DFT results

GaAl2N3 (C222), at 5 GPa | r²SCAN | atomic volume 10 Å3/atom
beta-BiI, ε_biax = +0.5% in the (100) plane | HSE06@PBE | calculated direct gap Eg,dir 1.066 eV; vs observed: BiI (C2/m): band gap 0.14 eV (ARPES on cleaved)
BaSrHfZrO6 (F-43m) | PBEsol | calculated band gap 3.4 eV
Ga3Al2Sb5 (R3m), uniaxially strained by +3% along [1-100] | r²SCAN | calculated band gap 0.4 eV; vs observed: Al0.4Ga0.6Sb (alloy, F-43m): band gap 1.16 eV (300 K, cast ingot, p-type 8.6e17 to 2.8e18 cm-3, optical)
ZrSnS4, sheet, -0.5% biaxial strain in its plane | PBEsol | electron affinity χ 6.3 eV
Ru2CoNiAl4 (Cmmm), ε_biax = -2% in the (001) plane | MACE-MPA-0 (machine-learned potential) | total energy per atom referenced to zero strain 11.28 meV/atom | average in-plane stress (σxx + σyy)/2 (tensile > 0) -7.128 GPa
Cd2Zn2S3Se (Pmm2) | PET-MAD-S 1.6+D3(BJ) (machine-learned potential) | atomic volume 23 Å3/atom
La2ScV (Pmm2), in the unit cell of La2ScNb | LDA | density of states within about 0.2 eV of the Fermi energy 1.788 states/eV per atom | degree of spin polarisation around EF -0.27 % | maximum local spin moment 1.226 μ_B